DFT results

| Crystal | Symmetry | System | Theory | Remark | Result | measured |
|---|---|---|---|---|---|---|
| L12 DyAl₃ (111) surface | - | t_film = 7.3 Å | GGA-PBEsol | - | mean nearest-neighbour (NN) spacing 2.867 Å; z_max − z_min of the slab's atomic positions 5.033 Å; minimum distance between any two atoms 2.792 Å | - |
| ordered Zr₀.₅Ti₀.₅O₂ | P4̄2₁m | - | MACE-MPA-0 (machine-learned potential) | - | average volume per atom 12 Å³/atom | - |
| Cd2HgZn3S6 | Pm | neutral Hg interstitial, 24-atom cell, from the pure elements | LDA | doubtful: it includes the strain energy of another functional's geometry | defect formation energy 2.1 eV | - |
| Pb₃SeTe₂ (010) surface | Pmmn | t_film = 12.7 Å | HSE | - | mean nearest-neighbour (NN) spacing 2.984 Å; z_max − z_min of the slab's atomic positions 9.936 Å; minimum distance between any two atoms 2.837 Å | - |
| KAgInCl₆ (100) surface | C2 | t_film = 10.4 Å | LDA | - | WF 6.7 eV | - |
| Hg₂ZnTe₃ (100) surface | I4̄m2 | t_film = 6.7 Å | GGA-PBEsol | - | CBM depth below vacuum 4.0 eV | - |
| Pt₃Ag | R3̄m | - | MACE-MPA-0 (machine-learned potential) | - | average volume per atom 16 Å³/atom | Pt3Ag (Pm-3m): volume 14.83 Å³/atom (diffraction) |
| Ru₅Co₃ | P3m1 | - | GGA-PBEsol | - | enthalpy of formation 0.1 eV per atom | - |
| Sc6InS4 | P21/m | - | LDA | - | electronic density of states near the Fermi level (within about 0.4 eV) 0.603 states/eV per atom | - |
| KNaHg2Br6 | R-3 | - | HSE | - | calculated band gap 3.2 eV | - |
| WMo₂VTe₈ | Pmm2 | P_Te (site 3 of 4), sublattice concentration 1/16 | BEEF-vdW | - | electronic density of states near the Fermi level (within about 0.4 eV) 0.414 states/eV per atom; spin polarisation of the electronic states near the Fermi level -2.88 %; net spin magnetisation per cell 0.903 μB; highest spin moment of any atom 0.599 μB | - |
| MnSi2 | - | (001) film, about 15 Å thick, with Sn for the outermost Si | PBEsol+DMFT | - | highest long-lived on-site d-electron moment in the paramagnetic (PM) phase 0.735 μB; largest equal-time local magnetic moment of any d shell 1.899 μB; quasiparticle mass renormalization 2.024 | - |